Compound	Symmetry	System	Functional	Remark	Result	measured
O1 Ta1 Ti3	Pm3̄m, cubic	-	PBEsol	-	VRH Poisson's ratio 0.330; polycrystalline longitudinal elastic wave velocity vl 5.862 km/s; polycrystalline transverse sound velocity 2.951 km/s; elastic-constant Debye temperature TD 408.5 K	-
BaCuAgO2	C2/c	-	MACE-MPA-0 (machine-learned potential)	-	modulus of rigidity (Hill average) 15.69 GPa; isotropic Young's modulus in the Voigt–Reuss–Hill (VRH) scheme 42.70 GPa; highest Γ-point phonon frequency of the simulation cell 565.1 cm⁻¹; BaCu₂O₂–BaAg₂O₂ mixing energy (I41/amd endmembers as reference) -6.670 meV/atom; VRH Poisson's ratio 0.361; polycrystalline longitudinal elastic wave velocity vl 3.412 km/s	-
Ba1 In2 N2 Pb1	Imma, orthorhombic	-	r²SCAN	-	minimum optical phonon frequency ω_min at the Γ point (imaginary modes negative) -198.1 cm⁻¹	-
In2C	P63/mmc	-	PBEsol+D3(BJ)	-	average DOS within approximately ±0.2 eV of the Fermi level 0.097 states/eV per atom	-
Cs1 K1 Mg4 Rb2 Sb4	I4mm, tetragonal	-	PBEsol	doubtful	ε∞ (isotropic average) 7.806; directionally averaged long-wavelength refractive index 2.794	-
Ag2 Au1 Sn1	P4/mmm, tetragonal	-	N12	-	ρλ perpendicular to the c-axis 9.459 10⁻¹⁶ Ω m²; c-axis resistivity–mean free path product 10.11 10⁻¹⁶ Ω m²	-
Cl6 Cs2 Ru1	Fm3̄m, cubic	-	MACE-MPA-0 (machine-learned potential)	-	atomic volume 33.8 Å3/atom	-
ordered InP₀.₈Sb₀.₂	I4̄m2, tetragonal	-3% (001) biaxial strain, out-of-plane dimension fixed	r²SCAN	-	average nearest-neighbor distance 2.543 Å; minimum first-shell distance around Sb 2.719 Å; largest Sb–ligand distance in the first coordination shell 2.719 Å	-
B1 Ga1 N1 P1	P3m1, trigonal	at 4 GPa	TASK	-	computed energy band gap 1.07 eV	-
smithsonite (ZnCO3)	R-3c	at 1.5 GPa	r²SCAN	without LO-TO splitting	ω_max(Γ) 1424 cm⁻¹	ZnCO3 (R-3c) at ambient pressure: highest zone-centre phonon 1408 cm⁻¹ (powder, Raman)
Ag1 Au1 Ba1 Ge2	F222, orthorhombic	-	r²SCAN	-	average DOS within approximately ±0.4 eV of the Fermi level 0.369 states/eV per atom	-
HfPtZn4	P6/mmm	-	MACE-MPA-0 (machine-learned potential)	-	enthalpy of formation -0.36 eV/atom	-